Calculated properties

tetragonal ordered Sn0.2Si0.8C (I-4m2, tetragonal) by PBEsol -> VRH shear modulus G 154.4 GPa, E_Hill 369.1 GPa, C11 446.6 GPa, C12 30.74 GPa, C13 130.4 GPa
Ga4AlNAs4 (I-4m2) by GFN1-xTB (tight binding) -> VRH shear modulus G 29.99 GPa, E_Hill 77.83 GPa, C11 117.5 GPa, C12 31.99 GPa, C13 48.01 GPa, C33 87.71 GPa
orthorhombic Ni2FeMn (Pmm2, orthorhombic) by MEAM (force field) -> VRH shear modulus G 55.74 GPa, E_Hill 150.8 GPa, Poisson's ratio (Voigt–Reuss–Hill average) 0.353, aggregate compressional wave velocity V_P 5.475 km/s, polycrystalline transverse sound velocity 2.612 km/s, Debye temperature (elastic) 386.5 K
rock-salt ScC (Fm-3m, cubic) by PET-MAD-S 1.6 (machine-learned potential) -> VRH shear modulus G 75.47 GPa, E_Hill 195.4 GPa, C11 311.3 GPa, C12 82.14 GPa, C44 56.71 GPa, Poisson's ratio (Voigt–Reuss–Hill average) 0.295
r-BN (R3m, rhombohedral) by rVV10 -> VRH shear modulus G 93.50 GPa, E_Hill 228.3 GPa, C11 867.2 GPa, C12 188.6 GPa, C13 -0.94 GPa [lab value: BN (cubic, F-43m): shear modulus 409 GPa (isotropic average); BN (α, P63/mmc): Young's modulus 84.83 GPa (ceramic, 298 K, hot-pressed, parallel to pressing direction)]
PbZn2N2 (P-3m1) by PBEsol -> VRH shear modulus G 50.67 GPa, E_Hill 133.6 GPa, C11 203.1 GPa, C12 79.41 GPa, C13 89.23 GPa, C33 178.1 GPa
hexagonal Sn2InAg (P-6m2, hexagonal) by MACE-MPA-0 (machine-learned potential) -> VRH shear modulus G 7.77 GPa, E_Hill 21.97 GPa, C11 49.12 GPa, C12 41.44 GPa, C13 35.02 GPa, C33 59.32 GPa
YVB4 (Pmmm) by PET-OMAD-S (machine-learned potential) -> VRH shear modulus G 146.2 GPa, E_Hill 350.1 GPa, Poisson's ratio (Voigt–Reuss–Hill average) 0.197, aggregate compressional wave velocity V_P 8.606 km/s, polycrystalline transverse sound velocity 5.286 km/s, Debye temperature (elastic) 814.9 K
Te-I by PBE -> VRH shear modulus G 14.74 GPa, E_Hill 35.78 GPa, C11 28.95 GPa, C12 6.89 GPa, C13 19.96 GPa [lab value: shear modulus 16.67 GPa (A8, approximate), Young's modulus 43 GPa (trigonal), C11 34.4 GPa (trigonal, single crystal, 298 K), C12 8 GPa, C13 25 GPa (trigonal, single crystal)]
orthorhombic GeTaCSn (Pmm2, orthorhombic) by PET-OMat-S (machine-learned potential) (remark: doubtful: it relaxed to a cell whose proportions differ from the given one's by over 8%) -> VRH shear modulus G 7.32 GPa, E_Hill 21.20 GPa, Poisson's ratio (Voigt–Reuss–Hill average) 0.449, aggregate compressional wave velocity V_P 3.152 km/s, polycrystalline transverse sound velocity 0.960 km/s, Debye temperature (elastic) 119.8 K
rhombohedral TaHfC (R3m, rhombohedral) by SevenNet-0 (machine-learned potential) -> VRH shear modulus G 58.48 GPa, E_Hill 160.3 GPa, C11 317.9 GPa, C12 149.9 GPa, C13 154.5 GPa, C33 307.8 GPa
Pt2Ni2GeSi (P-6m2) by MACE-MPA-0 (machine-learned potential) -> VRH shear modulus G 28.56 GPa, E_Hill 81.61 GPa, C11 257.2 GPa, C12 216.6 GPa, C13 151.1 GPa, C33 208.8 GPa
hexagonal RhCo (P-6m2, hexagonal) by MACE-MPA-0 (machine-learned potential) -> VRH shear modulus G 116.7 GPa, E_Hill 298.7 GPa, C11 406.7 GPa, C12 157.3 GPa, C13 125.9 GPa, C33 406.1 GPa
Mg2CdSn2S5 (I4/mmm) by PET-OMat-S (machine-learned potential) -> VRH shear modulus G 24.97 GPa, E_Hill 64.98 GPa, C11 102.6 GPa, C12 48.90 GPa, C13 25.62 GPa, C33 89.88 GPa
CoAg (P63/mmc) by EAM (force field) -> VRH shear modulus G 49.56 GPa, E_Hill 133.9 GPa, C11 227.0 GPa, C12 129.3 GPa, C13 100.3 GPa, C33 231.7 GPa
La4Zr3O12 (R-3) by MACE-MPA-0 (machine-learned potential) -> VRH shear modulus G 66.93 GPa, E_Hill 172.5 GPa, C11 277.8 GPa, C12 132.6 GPa, C13 86.67 GPa, C33 145.1 GPa